{"compound": "rock-salt BaS", "space_group": "Fm-3m", "method": "PBE+D3(BJ)", "atomic volume [Å³ per atom]": 32.4, "observed": "volume 32.58 Å³/atom (diffraction)"}
{"compound": "B2 AuY", "space_group": "Pm-3m", "method": "PBE+SOC", "near-Fermi-level density of states (DOS, window half-width ≈ 0.2 eV) [states/eV per atom]": 0.590, "average vF [10⁵ m/s]": 5.740}
{"compound": "Mo₂TiTa", "space_group": "P2/m", "system": "on the lattice of TaWMo2", "method": "PBEsol", "electron-phonon resistivity at 300 K [μΩ-cm]": 19.6}
{"compound": "wurtzite BN", "method": "PBE", "remark": "without LO-TO splitting", "top zone-centre optical mode [cm⁻¹]": 1111, "observed": "BN (hexagonal layered (h-BN), P63/mmc): highest zone-centre phonon 1365 cm⁻¹ (powder, Raman spectroscopy)"}
{"compound": "Al₂IrRh", "space_group": "P4/mmm", "system": "on the lattice of RhNiAl2", "method": "PBE", "near-Fermi-level density of states (DOS, window half-width ≈ 0.2 eV) [states/eV per atom]": 0.254, "average vF [10⁵ m/s]": 4.649}
{"compound": "WRu2Al", "space_group": "Fm-3m", "method": "r2SCAN", "lowest ω_opt(Γ) (< 0 if imaginary) [cm⁻¹]": 147.7}
{"compound": "zinc-blende GaSb", "system": "+1% biaxial strain in the (001) plane", "method": "PBEsol", "G_VRH [GPa]": 30.84, "Hill-averaged Young's modulus [GPa]": 76.47, "strain energy [meV atom⁻¹]": 1.119, "average in-plane normal stress (+ tensile, − compressive) [GPa]": 0.813, "Poisson's ratio νH in the Hill approximation": 0.240, "polycrystalline longitudinal sound velocity [km s⁻¹]": 4.040, "observed": "unstrained GaSb (F-43m): Poisson's ratio 0.248 (isotropic average of measured elastic constants), longitudinal speed of sound 4.3 km/s; unstrained GaSb (sphalerite, F-43m): Young's modulus 76 GPa; unstrained GaSb (zincblende, F-43m): shear modulus 35.4 GPa (isotropic polycrystal average)"}
{"compound": "B1 ZrN", "method": "LDA", "formation energy from the elements [eV/atom]": -2.41, "observed": "formation enthalpy -87 kcal/mol, or -1.89 eV/atom (298 K)"}
{"compound": "marcasite-type RuAs₂", "system": "-1.5% biaxial strain in the (100) plane", "method": "GLLB-SC", "calculated electronic band gap [eV]": 0.41, "observed": "unstrained RuAs2 (Pnnm): band gap 0.69 eV (powder, temperature-dependent resistivity)"}
{"compound": "PbZnY", "space_group": "F4̄3m", "method": "PBEsol", "incompressibility [GPa]": 58}
{"compound": "WC-type HfS", "method": "MACE-MPA-0 (machine-learned potential)", "atomic volume [Å³ per atom]": 17.2}
{"compound": "fluorite-type Ga₂Au", "method": "PBEsol", "formation energy from the elements [eV/atom]": -0.25}